| Crystal | Symmetry | experiment | Functional | Cell volume per atom [Å³/atom] |
|---|---|---|---|---|
| orthorhombic HfCo6Ga5 | Cmmm, no. 65 | - | r2SCAN | 12.3 |
| tetragonal ThMn4Al8 | I4/mmm, no. 139 | - | r2SCAN | 16.0 |
| Sr6Ga5 | Immm | - | r2SCAN | 32.0 |
| monoclinic Cs3Pu2ZrS6 | C2/m, no. 12 | - | r²SCAN+rVV10 | 28.4 |
| orthorhombic IrPSe | Pmn21, no. 31 | - | r2SCAN | 17.1 |
| C3H5ClN4O4 | P21/c | volume 10.99 Å³/atom (150 K, diffraction) | r²SCAN+rVV10 | 10.4 |
| monoclinic SF6 | - | volume 12.64 Å³/atom (diffraction) | r²SCAN+rVV10 | 11.8 |
| KGaF4 | Pnma | volume 14.56 Å³/atom (diffraction) | r2SCAN | 14.5 |
| La3AgGa3 | C2/m | - | r2SCAN | 26.3 |
| tetragonal FrGdTe4 | P4/nbm, no. 125 | - | r²SCAN+rVV10 | 37.9 |
| CuZnGe2O6 | C2/c | - | r2SCAN | 11.3 |
| CdPaI2F6 | Cmmm | - | r²SCAN+rVV10 | 22.9 |
| monoclinic ThTe2Cl2 | C2/m, no. 12 | - | r²SCAN+rVV10 | 31.8 |
| Y6Rh5Zn | Immm | - | r2SCAN | 20.3 |
| K2NaAgF6 | Fm-3m | - | r2SCAN | 15.3 |
| cubic TiCoNiIn | F-43m, no. 216 | - | r2SCAN | 14.1 |
| CsLiThBr6 | P-31c | - | r²SCAN+rVV10 | 39.9 |
| cubic CsK4Cu3F12 | Im-3, no. 204 | - | r2SCAN | 17.6 |
| tetragonal Sc2NpO6 | P42/mnm, no. 136 | - | r²SCAN+U | 12.8 |
| tetragonal SrAu2Al2 | I4/mmm, no. 139 | - | r2SCAN | 21.5 |
| TlAgScCl5 | C2/c | - | r²SCAN+rVV10 | 26.1 |
| tetragonal CoRu3Ga4 | P4/mmm, no. 123 | - | r2SCAN | 13.1 |
| RbTlAs2O6 | C2/c | - | r2SCAN | 17.8 |
| monoclinic Ag2Hg2US6 | C2/m, no. 12 | - | r²SCAN+rVV10 | 23.2 |
| monoclinic K2CaCoF6 | P2/m, no. 10 | - | r²SCAN+U | 15.2 |
| monoclinic NaV2SbO8 | C2/m, no. 12 | - | r2SCAN | 14.0 |
| cubic Co3Ga7 | Im-3m, no. 229 | - | r2SCAN | 14.7 |
| tetragonal MgRh2Sb | P4/mmm, no. 123 | - | r2SCAN | 15.8 |
| hexagonal Fr2NaBi | P63/mmc, no. 194 | - | r²SCAN+rVV10 | 49.0 |
| Sc4SnAsTe2 | P2/m | - | r2SCAN | 24.4 |
| orthorhombic ZrTaSi | Pnma, no. 62 | - | r2SCAN | 17.9 |
| tetragonal Ba3Ir4Ge16 | I4/mmm, no. 139 | - | r2SCAN | 20.9 |